| formula | space group | case | measured | functional | E_form [eV per atom] |
|---|---|---|---|---|---|
| Pt2AgSi | Pnma | no spin | - | r²SCAN | -0.4 |
| Co3 Ni1 | P63/mmc, No. 194 | - | - | r²SCAN | 0.0 |
| Se3 Ti1 | Pcca, No. 54 | - | - | rev-vdW-DF2 | -0.8 |
| chalcopyrite ZnGeN2 | - | - | - | r²SCAN | -0.3 |
| O4 Zr3 | I-4m2, No. 119 | - | - | r²SCAN | -3.0 |
| NdMg2SbO6 | R-3 | - | - | r²SCAN | -2.7 |
| Bi3 Pd1 | Ccce, No. 68 | - | - | r²SCAN | -0.1 |
| Ba2 O4 Ti1 | I4/mmm, No. 139 | - | Ba2 O4 Ti1 (P21/c): formation enthalpy -2243 kJ/mol | r²SCAN | -3.3 |
| RhZnAl2 | P63/mmc | - | - | r²SCAN | -0.6 |
| Ca4MnSi3 | I4/mcm | - | - | r²SCAN | -0.5 |
| Hf5 O32 Ti11 | I-4m2, No. 119 | - | - | r²SCAN+rVV10 | -3.5 |
| Ba1 O4 Si1 Sr1 | Pnma, No. 62 | - | - | HSE | -3.1 |
| Ag3 H2 I3 Si1 | P21/m, No. 11 | - | - | r²SCAN | -0.1 |
| As2 Cl9 Rb2 Tl1 | P-3m1, No. 164 | - | - | r²SCAN+rVV10 | -1.4 |
| Ag3 Bi4 O12 | Im-3, No. 204 | - | - | r²SCAN | -0.7 |
| Y3CBi | Cmmm | - | - | r²SCAN | -0.7 |
| Co1 La16 Te15 | Im-3m, No. 229 | - | - | r²SCAN+rVV10 | -1.7 |
| YMnFeO4 | C2/m | - | - | r²SCAN | -2.5 |
| Ga2 Ge2 S5 | Pna21, No. 33 | - | - | r²SCAN | -0.6 |
| Na2 Y7 | P-3m1, No. 164 | - | - | r²SCAN+rVV10 | 0.1 |
| C1 Pd2 Ta2 | P-3m1, No. 164 | without spin polarization | - | r²SCAN | -0.4 |
| Cu6 Ni1 Sn2 | P3m1, No. 156 | - | - | r²SCAN | 0.0 |
| As4 Cu1 Pt1 | P21/c, No. 14 | - | - | r²SCAN | -0.2 |
| Hf1 Mg1 N6 Zr4 | P-3m1, No. 164 | - | - | r²SCAN | -1.8 |